Calculations on manganese hafnium silicide (Mn4Hf2Si5) [Ibam] with DFT (PBE) yield a maximum site-projected spin moment of 1.870 μ_B. With r²SCAN+rVV10, we obtain for ilmenite-type MnGeO3 [R-3] a maximum site-projected spin moment of 4.511 μ_B. Measurements on MnGeO3 (R-3) find an ordered moment of 4.6 μB (for Mn, at 4.2 K, by neutron diffraction, on a powder).